Computed values

KAgF2 in R-3m; LDA; volume per atom 18.2 Å3/atom
Nb11Os in Immm, orthorhombic, at a pressure of 3 GPa; HSE06; volume per atom 17.1 Å3/atom
Ga4MnRe3Si4 in I4mm, tetragonal, ε_[110] = +3%, uniaxial; GGA-PBEsol; volume per atom 13.4 Å3/atom
scheelite-type CaMoO4, under biaxial strain of +2% in the (001) plane; optB86b-vdW+U; volume per atom 13.3 Å3/atom [expt.: unstrained CaMoO4 (I41/a): volume 12.98 Å³/atom (diffraction)]
AsBSi2 in I-42d, tetragonal, under biaxial strain of -0.5% in the (100) plane; Hartree-Fock; volume per atom 16.7 Å3/atom
Ca2MgAg in Cmmm; r²SCAN; volume per atom 28.0 Å3/atom
ordered Sc0.75In0.25N in P4/mmm, tetragonal, ε_[001] = +1.5%, uniaxial; LDA; volume per atom 11.4 Å3/atom
GeIrV6 in Pm-3, cubic; r²SCAN-L; volume per atom 13.5 Å3/atom
PtTa5 in C2/m, monoclinic; MS-PBEl; volume per atom 17.2 Å3/atom
Ga4PAs2Sb in I-42m; GFN1-xTB (tight binding); volume per atom 24.7 Å3/atom
3R-S2W, ε_[11-20] = +1.2%, uniaxial; rev-vdW-DF2; volume per atom 18.1 Å3/atom [expt.: unstrained S2W (R3m): volume 17.74 Å³/atom (diffraction)]
MgSr2Zn in Fm-3m; HISS; volume per atom 34.2 Å3/atom
Cu2GeHgS2Te2 in C2, monoclinic, under biaxial strain of +1% in the (010) plane; HSE06; volume per atom 24.4 Å3/atom
Ca4Cs2KRbSb4 in I4mm, tetragonal; GGA-PBEsol; volume per atom 40.4 Å3/atom
HfNb2C2 in Immm; MACE-MPA-0 (machine-learned potential); volume per atom 14.0 Å3/atom
Rh in P63/mmc, -2% biaxial strain in the (0001) plane; GFN1-xTB (tight binding); volume per atom 14.0 Å3/atom [expt.: unstrained Rh (Fm-3m): volume 13.75 Å³/atom (diffraction)]
C4HfV3 in Pm-3m, cubic; r²SCAN; volume per atom 9.9 Å3/atom
SSe2 in P41212, tetragonal; PET-OMat-S (machine-learned potential); volume per atom 28.3 Å3/atom
AlNbO6Sr2 in I4/m, tetragonal; GGA-PBEsol; volume per atom 11.7 Å3/atom
Au8F6S in R-3, rhombohedral; r²SCAN+D3(BJ)-ATM; volume per atom 16.1 Å3/atom
CdSiN2 in I-42d, at 4 GPa; BLYP+D3(BJ); volume per atom 11.7 Å3/atom
Nb3V4 in I4/mmm, tetragonal; PET-OMat-S (machine-learned potential); volume per atom 15.6 Å3/atom
BiCdF6Rb in P312, trigonal; GGA-PBEsol; volume per atom 20.7 Å3/atom
Bi3PS2 in Immm; LDA; volume per atom 24.2 Å3/atom